Simulation summary

Crystal; Space group; Case; Theory; Volume [Å³/atom]; measured
NbSn2; I4/mcm; -; PET-MAD-S 1.6 (machine-learned potential); 22; NbSn2 (Fddd): volume 22.12 Å³/atom (diffraction)
PTlF6; R-3; -; DFT (PBEsol); 21; PTlF6 (Pa-3): volume 15.64 Å³/atom (diffraction)
CuSnBi; R-3m; -; DFT-LDA; 23; -
C2H12N12O4; C2/c; at 1 GPa; rVV10; 9; C2H12N12O4 (C2/c) at ambient pressure: volume 9.21 Å³/atom (173 K, diffraction)
Ca2CuO3; Immm; -; DFT (r2SCAN); 12; volume 12.56 Å³/atom (diffraction)
K2Cd2STeSe; Cm; -1.5% biaxial strain in the (001) plane; hybrid DFT (HSE06); 32; -
Hf2Mn3Ga; R-3m; at 20 GPa; PET-OMat-S (machine-learned potential); 13; -
Nb3Al2Mo3; Immm; -; r2SCAN+rVV10; 16; -
Tl2BiO5; C2/c; -; MACE-MPA-0 (machine-learned potential); 16; -
Mn3FeCo4; P4/mmm; -; PET-OMat-S (machine-learned potential); 12; -
SrVO3; P2_1/m; -; DFT (PBEsol); 15; SrVO3 (Pm-3m): volume 11.35 Å³/atom (diffraction)
Pt4CoCuAl6; I4/mmm; -; DFT (PBEsol); 14; -
Hf4NiGa; P4/mcc; -; DFT (PBEsol); 18; -
CuAsTe3; Cmc2_1; -; MACE-MPA-0 (machine-learned potential); 29; -
Y2CoIr2Rh; C2/m; -; HISS; 17; -
WRu2Pt; Amm2; biaxially strained by -3% in the (001) plane; DFT (PBEsol); 14; -
ordered SnZnTe0.75Se1.25; Cmm2; -; r2SCAN+rVV10; 28; -
LuGaSn2; P4/nmm; -; hybrid DFT (HSE06); 23; -
V3Te2Se2; C2/m; FM state; DFT (PBEsol); 19; -
LaKF4; P4/mmm; -; DFT (PBEsol); 17; -
AgRu2Al3In; Amm2; biaxially strained by +1.2% in the (001) plane; DFT (r2SCAN); 16; -
Zr2Pt2Se5Te3; Pm; -0.8% uniaxial strain along [100]; rev-vdW-DF2; 25; -
MnFeGe; Pmmn; biaxially strained by +2.4% in the (001) plane; DFT (r2SCAN); 14; -
C6H2Br2N2O; P2_12_12_1; -; r2SCAN+D3(BJ); 14; volume 13.87 Å³/atom (200 K, diffraction)